Computed values

BEEF-vdW run on AsInS in P2₁/m, +0.8% uniaxial strain along [100] finished: V/N = 25 Å³/atom
DFT-PBEsol run on As₄CaPb₂Zn in I4̄ finished: calculated energy gap = 0.0 eV
optB86b-vdW run on RuCuAl2 in R3m, on the lattice of AgCuAl2 finished: calculated energy gap = 0.0 eV
r²SCAN+rVV10+SOC run on HfIn₃Nb₂Ti₆ in Cmmm, -2.4% biaxial strain in the (001) plane finished: calculated energy gap = 0.0 eV
rMS-RPBEl run on AuFrS in Cmcm finished: E_f = -0.7 eV per atom
evGW0@r²SCAN run on LiLaTe2 in P-3m1 finished: calculated min. direct gap = 2.514 eV
TASK run on PbS₃Sr₂ in P3̄m1 finished: harmonic mean of the directional hole effective masses = 0.575 m_0
DFT-PBEsol run on F₆HgLi₂Mg in R3 finished: conduction-band effective mass = 0.62 m_0
DFT-PBEsol run on CaPbTe₂ in R3̄m finished: static dielectric constant = 27
rSCAN run on AgHf in P4/nmm finished: V/N = 19 Å³/atom
SevenNet-0 (machine-learned potential) run on AgCuHf₄ in P4/mmm finished: K_0 = 121 GPa
DFT (LDA) run on Ba2Sc2O5 in P4/mmm, at 9 GPa (remark: without LO-TO splitting) finished: highest-frequency Γ mode without LO–TO splitting = 827 1/cm
DFT (LDA) run on CuGaGe in F4̄3m finished: lowest optical phonon frequency at Γ (imaginary shown as negative) = 155.3 1/cm
rVV10 run on InGeTe3 in P-31m finished: lowest optical phonon frequency at Γ (imaginary shown as negative) = -29.93 1/cm
DFT-HSE06 run on H₅Rb₂Y in I4mm finished: calculated min. direct gap = 4.055 eV
r²SCAN+D4 run on NaRbSe in P4/nmm finished: harmonic mean of the directional hole effective masses = 1.238 m_0
DFT-r2SCAN run on BaLaNi₂P₂ in P3̄m1 finished: volumetric mass density = 6.121 g/cm^3, mean nearest-neighbour (NN) spacing = 2.610 Å, unit-cell edge length a = 4.000 Å, unit cell dimension c = 8.920 Å, average distance from the P site to its 3 nearest neighbors = 2.309 Å
DFT-HSE06 run on P₅Ta₃ in Cmcm finished: V/N = 17 Å³/atom
DFT-HSE06 run on Pd3Zn in Pm-3m finished: V/N = 15 Å³/atom
rMS-RPBEl run on Ag₂Cd₂P₄Sr₃ in P3̄m1 (remark: doubtful: it includes the strain energy of another functional's geometry) finished: E_f = -0.7 eV per atom
LDA (VWN) run on Hf₂MoZr in P4/mmm finished: DOS near E_F (about ±0.2 eV) = 1.527 states/eV per atom, mean Fermi speed = 3.375 10⁵ m/s
DFT-r2SCAN run on Ca2YSe3 in C2/m finished: V/N = 25 Å³/atom
PET-OMat-S (machine-learned potential) run on Zr3AgAl3Si2 in P-62m finished: lowest optical phonon frequency at Γ (imaginary shown as negative) = 87.51 1/cm
MS1 run on H4NF in P63mc, at 12 GPa finished: V/N = 7 Å³/atom; vs measured: H4NF (P63mc) at ambient pressure: volume = 10.17 Å³/atom (diffraction)